First-principles data

sodium chlorate (P213, cubic) by vdW-DF3-opt2 → volume 13.9 Å³/atom [measured: volume = 14.12 Å³/atom (diffraction)]